formula & symmetry & system & functional & remark & result & experimental value \\
\hline
PbTiO2S & Amm2 & - & DFT-PBE & - & volume per atom 16.4 Å3/atom & - \\
scheelite-type O$_{4}$PbW & I4$_{1}$/a, No. 88 & - & DFT-r2SCAN & - & E$_{f}$ -2.09 eV atom⁻¹ & formation enthalpy = -268.1 kcal/mol, or -1.938 eV/atom (stolzite) \\
RbTaO3 & Pm-3m & - & MACE-MPA-0 (machine-learned potential) & - & E − E(Amm2) 2.99 meV atom⁻¹ & - \\
Br$_{2}$CuO$_{2}$Sr$_{2}$ & I4/mmm, No. 139 & - & PBE+D3(BJ) & - & volume per atom 19.5 Å3/atom & volume = 19.50 Å³/atom (diffraction) \\
B$_{3}$InSb$_{4}$ & R3m, No. 160 & - & PET-OMAD-S (machine-learned potential) & - & volume per atom 21.2 Å3/atom & - \\
Ru11Rh & Amm2 & - & PET-OMat-S (machine-learned potential) & without LO-TO splitting & top zone-centre optical mode 259 cm⁻¹ & - \\
In$_{8}$SSe$_{3}$Te$_{4}$ & - & sheet & PBE0@PBE & - & calculated E$_{g}$^dir 2.442 eV & - \\
2H-AlN & - & -0.8% [0001] uniaxial strain & MEAM (force field) & - & energy relative to the unstrained structure 0.502 meV atom⁻¹; applied uniaxial stress (σ > 0 for tension) -1.889 GPa & - \\
CCaN$_{2}$ & R-3m, No. 166 & +2.4% [11-20] uniaxial strain & DFT-PBE & - & m$_{e}$* 0.62 m0 & - \\
N$_{3}$Nb$_{2}$Ta & P-3m1, No. 164 & - & DFT-PBE & - & E$_{f}$ -0.95 eV atom⁻¹ & - \\
InIr & Pm-3m, No. 221 & ε$_{biax}$ = +1% in the (001) plane & AM05 & - & volume per atom 16.5 Å3/atom & - \\
SeSn & - & sheet & PET-OMat-S (machine-learned potential) & - & lowest zone-center optical phonon frequency (negative if imaginary) 43.51 cm⁻¹ & - \\